Compound; Symmetry; System; Method; Remark; Result; experimental value
orthorhombic Zn2PtO4; Cmmm; -; DFT-PBEsol; -; bulk elastic modulus 125 GPa; -
RhP; Cmcm; -; DFT-r2SCAN; -; bulk resistivity at room temperature 30.1 μΩ-cm; -
Ta2GeSi3; P4/nmm; on the lattice of W2GeSi3; r2SCAN+D3(BJ)-ATM+SOC; -; D(E) averaged from about 0.4 eV below to about 0.4 eV above EF 0.248 states/eV per atom; -
tetragonal dititanium carbide; P42/mnm; -; DFT-r2SCAN; -; bulk resistivity at room temperature 26.5 μΩ-cm; -
rhombohedral InCu3O2; R-3m; at a pressure of 5 GPa; DFT-PBEsol; -; "lattice constant a 5.549 angstrom; ρ 6.526 g/cm3; mean distance to the closest neighbouring atom 1.912 angstrom; volume change -6.995 %"; -
tetragonal magnesium boron nitride; P4/mmm; ε_[001] = +1%, uniaxial; DFT-PBEsol; -; "strain energy Es 0.720 meV/atom; applied uniaxial stress (σ > 0 for tension) 2.460 GPa"; -
monoclinic RaSnCl5F; Cm; -; DFT-r2SCAN; -; volume per atom 27.2 Å^3/atom; -
Cd3Mg2S4Se; R3m; -; DFT-PBEsol; -; bulk elastic modulus 57 GPa; -
tetragonal Sr2CaAl; P4mm; -; SevenNet-0 (machine-learned potential); doubtful: it relaxed to a cell whose proportions differ from the given one's by over 8%; "shear modulus (VRH average) 7.08 GPa; Young's modulus (Voigt–Reuss–Hill average) 18.52 GPa; c11 26.36 GPa; c12 12.08 GPa; c13 11.42 GPa; c33 23.11 GPa"; -
B7P4Sb3; R3m; -; DFT-PBEsol; -; "c44 100.3 GPa; ν_VRH 0.180; Vickers hardness (empirical model) 16.34 GPa; longitudinal sound speed in the polycrystalline material 7.655 km/s; polycrystalline shear wave velocity 4.783 km/s; ΘD (elastic) 648.4 K"; -
MnWPt10; C2/m; -; r2SCAN-L; not the ground state; "spin polarisation of the electronic states near the Fermi level 3.48 %; maximum atom-resolved spin moment 4.000 μB"; -
cubic ZrAuCu4; F-43m; under biaxial strain of +1.6% in the (111) plane, other dimensions fixed; DFT-r2SCAN; -; "D(E) averaged from about 0.2 eV below to about 0.2 eV above EF 0.528 states/eV per atom; strain energy Es 8.137 meV/atom; mean in-plane stress (negative in compression) 5.612 GPa"; -
Sr2Ir2AlSi; P4mm; -1.5% biaxial strain in the (001) plane; DFT-r2SCAN; -; "D(E) averaged from about 0.2 eV below to about 0.2 eV above EF 0.567 states/eV per atom; strain energy Es 6.575 meV/atom; mean in-plane stress (negative in compression) -2.732 GPa"; -
hexagonal Y3AgZn3Si2; P-62m; -; r2SCAN+rVV10; -; D(E) averaged from about 0.2 eV below to about 0.2 eV above EF 0.239 states/eV per atom; -
hexagonal VRu3; P63/mmc; -; HSEsol+SOC; -; theoretical electronic band gap 0.00 eV; -
tetragonal Li2BaZrO4; I-42m; -; HSE06+BSE; -; "EB of the lowest-lying direct exciton 0.535 eV; BSE refractive index at 589 nm 2.003"; -
orthorhombic SnPtO4; Cmmm; -; optB86b-vdW; -; volume per atom 11.7 Å^3/atom; -
3R-tungsten diselenide; -; -; LDA (VWN); doubtful: it includes the strain energy of another functional's geometry; relative energy vs. the 2H polytype 2.41 meV/atom; -
PtSn; P213; -; PET-OMAD-S (machine-learned potential); -; volume per atom 19.1 Å^3/atom; PtSn (P63/mmc): volume 19.78 Å³/atom (diffraction)
CdIn2SnO6; R3; +3% uniaxial strain along [1-100]; DFT-r2SCAN; without LO-TO splitting; highest optical phonon frequency at Γ 615 cm-1; -
tetragonal LaIrAl3; I4mm; -; DFT-PBEsol; -; volume per atom 19.8 Å^3/atom; -
stannite CuMn2InSe4; -; -; DFT-PBEsol; -; total magnetic moment per atom 0.00 Bohr magnetons per atom; -
tetragonal SrCo2Sn2; I4/mmm; -; DFT-r2SCAN; -; D(E) averaged from about 0.2 eV below to about 0.2 eV above EF 0.580 states/eV per atom; -
hexagonal LaCu2Sn3; P6/mmm; -; DFT-PBEsol; -; bulk elastic modulus 74 GPa; -
monoclinic In3AlBi4; Pm; -; DFT-r2SCAN; -; mean bond length between the Bi site and its 4 nearest neighbours 2.884 angstrom; -
thortveitite (scandium disilicate); C2/m; -; DFT-PBEsol; -; volume per atom 11.5 Å^3/atom; volume 11.47 Å³/atom (diffraction)
hexagonal CaAuB; P-6m2; at the lattice parameters of CaIrB; rVV10; -; theoretical electronic band gap 0.00 eV; -
orthorhombic AlFeO3; Amm2; -; DFT-PBEsol; not the ground state; "D(E) averaged from about 0.2 eV below to about 0.2 eV above EF 0.489 states/eV per atom; spin polarisation of the electronic states near the Fermi level -64.19 %; maximum atom-resolved spin moment 2.769 μB"; -
tetragonal Nb2Fe; I4/mcm; -; MACE-MPA-0 (machine-learned potential); -; "c44 52.72 GPa; ν_VRH 0.366; longitudinal sound speed in the polycrystalline material 5.563 km/s; polycrystalline shear wave velocity 2.560 km/s; ΘD (elastic) 342.2 K"; -
BaAu3Si; R3m; -; PET-MAD-S 1.6 (machine-learned potential); -; lowest optical phonon frequency at Γ (imaginary shown as negative) 25.45 cm-1; -
monoclinic Ga4PSb3; Cm; (001) plane strained biaxially by -1.6%; DFT-r2SCAN; -; "distance from Ga to its farthest first-shell neighbor 2.668 angstrom; εzz (z normal to the (001) plane) 1.091 %"; -
YTlS2; R-3m; -; HISS; -; theoretical direct band gap 3.607 eV; -